First-principles data

K$_2$MgH$_3$F (Immm, No. 71), +1% biaxial strain in the (001) plane / r2SCAN / static dielectric constant: 7.1
YScInN$_3$ (Imm2, No. 44) / r2SCAN+rVV10 / formation energy: -1.43 eV/atom
Sn$_2$HfO$_4$ (P4$_2$/mbc, No. 135) / r2SCAN (remark: doubtful) / hole mass (harmonic mean over directions): 1.557 m_e
La3NOSeS (Cm) / SevenNet-0 (machine-learned potential) / volume: 23.5 Å³/atom
Ti$_3$NbCN$_3$ (P4/mmm, No. 123) / PBEsol / formation energy: -1.54 eV/atom
RbKZn2Sb2 (P-3m1) / PET-OMAD-S (machine-learned potential) / elastic constant C44: 11.82 GPa / Poisson's ratio (Hill average): 0.214 / longitudinal speed of sound in a polycrystal: 3.480 km/s / transverse speed of sound in a polycrystal: 2.099 km/s / elastic Debye temperature: 218.8 K
211 MAX phase Ta$_2$AlC, -2% biaxial strain in the (11-20) plane / r2SCAN / lowest optical phonon at the zone centre (negative if imaginary): 69.75 cm⁻¹
K4OCl2 (I4/mmm) / LDA / volume: 26.6 Å³/atom
β-TaNO, +2% biaxial strain in the (001) plane / HSE06 / calculated smallest direct gap: 3.215 eV; vs measured: unstrained TaNO (P21/c): smallest direct gap = 2.67 eV (powder, optical)
Li$_2$LaBiSe$_2$S$_2$ (P2/m, No. 10) / PBEsol / transverse speed of sound in a polycrystal: 2.081 km/s / elastic Debye temperature: 242.9 K
half-Heusler TiPtGe (F$\bar{4}$3m, No. 216) / HSE06 / calculated band gap: 1.64 eV
Pb$_5$SnS$_2$Te$_4$ (Pm, No. 6) / r2SCAN / volume: 32.1 Å³/atom